| Formula | Symmetry | System | Functional | Remark | Volume [A^3/atom] | experimental value |
|---|---|---|---|---|---|---|
| hexagonal AuCu<sub>5</sub> intermetallic | P-62m | - | HSE06 | - | 13.0 | - |
| C4Br4S3 | P-1 | at 1 GPa | r2SCAN+D3(BJ) | - | 21.3 | - |
| GeSnO2I2 | P4mm | - | rev-vdW-DF2 | - | 22.3 | - |
| monoclinic VAu<sub>4</sub> intermetallic | C2/m | -0.8% (001) biaxial strain | HSE06 | - | 17.1 | - |
| orthorhombic BaAu intermetallic | Pnma | +0.75% [010] uniaxial strain | r²SCAN | - | 33.4 | unstrained BaAu (Pnma): volume = 32.83 Å³/atom (diffraction) |
| Sr2InBi5 | Cmmm | - | r²SCAN | - | 31.7 | - |
| monoclinic La<sub>2</sub>Mo<sub>4</sub>O<sub>15</sub> (lanthanum molybdenum oxide) | P2<sub>1</sub>/c | - | MACE-MPA-0 (machine-learned potential) | - | 15.4 | - |
| monoclinic Sr<sub>2</sub>IrInO<sub>6</sub> (strontium iridium indium oxide) | C2/m | -0.75% (001) biaxial strain | r²SCAN | - | 13.1 | - |
| SnGeSTe | Pm | -3% uniaxial strain along [010] | r2SCAN+rVV10 | - | 26.4 | - |
| stannite Cu2CdGeSe4 | I-42m | -1.5% biaxial strain in the (100) plane | SOGGA | - | 22.2 | - |
| D1a WNi<sub>4</sub> | - | +3% (110) biaxial strain | PET-OMAD-S (machine-learned potential) | - | 11.6 | unstrained WNi4 (I4/m): volume = 11.67 Å³/atom (diffraction) |
| tetragonal BaPd<sub>2</sub>AsSb | I4/mmm | - | PBEsol | - | 22.2 | - |
| CaLaPd2As2 | P-3m1 | - | SevenNet-l3i5 (machine-learned potential) | - | 22.0 | - |
| tetragonal V<sub>4</sub>Mo<sub>3</sub>Ru intermetallic | P4/mmm | - | OFR2 | - | 13.9 | - |
| tetragonal Ti<sub>3</sub>Co<sub>4</sub> intermetallic | I4/mmm | - | SevenNet-l3i5 (machine-learned potential) | doubtful: it relaxed to a cell whose proportions differ from the given one's by over 8% | 12.9 | - |
| Mg2Pb3Se4Te | Imm2 | - | MACE-MPA-0 (machine-learned potential) | - | 36.2 | - |